Calculated properties

[r2SCAN meta-GGA] Mn₅Sn₃Zr₂ in Cm, monoclinic: volume = 19.4 Å³/atom
[r2SCAN meta-GGA] MgMo3O6 in Cm: volume = 11.5 Å³/atom
[HSE06 hybrid DFT] cobalt(II) orthosilicate (Co₂SiO₄) in I-42d, tetragonal: volume = 11.5 Å³/atom; vs measured: Co2SiO4 (Pnma): volume 10.56 Å³/atom (diffraction)
[r²SCAN+rVV10] ruthenium(VIII) oxide (RuO₄) in I-43m, cubic: volume = 16.4 Å³/atom
[r2SCAN meta-GGA] Ba₃CaGeN₄ in P2₁3, cubic: volume = 22.4 Å³/atom
[r²SCAN+U] AlF₇Mn in C2, monoclinic: volume = 10.8 Å³/atom
[r2SCAN meta-GGA] GaMn₄Zn in P3m1, trigonal: volume = 14.4 Å³/atom
[r²SCAN+rVV10] Hg3BeS4 in Pmn21: volume = 22.1 Å³/atom
[r2SCAN meta-GGA] Al₂Cr₃Ti in P-3m1, trigonal: volume = 14.7 Å³/atom
[r2SCAN meta-GGA] HfLa₃O₁₂SrY₃ in P1, triclinic: volume = 14.9 Å³/atom
[r2SCAN meta-GGA] Ge₅Mn₆SiTa₃Ti₃ in Amm2, orthorhombic: volume = 15.0 Å³/atom
[r2SCAN meta-GGA] ZnWN2 in P3m1: volume = 10.2 Å³/atom
[r2SCAN meta-GGA] Co₆MgP₄ in P-6m2, hexagonal: volume = 11.2 Å³/atom; vs measured: volume 11.62 Å³/atom (diffraction)
[r²SCAN+rVV10] Cu₄O₄Sn in P4/mmm, tetragonal: volume = 12.1 Å³/atom
[DFT (PBEsol)] N₄Ta₂Zr₃ in P6₃/mmc, hexagonal: volume = 12.2 Å³/atom
[r2SCAN meta-GGA] CaSc2O4 in Fd-3m: volume = 13.3 Å³/atom; vs measured: CaSc2O4 (Pnma): volume 11.80 Å³/atom (diffraction)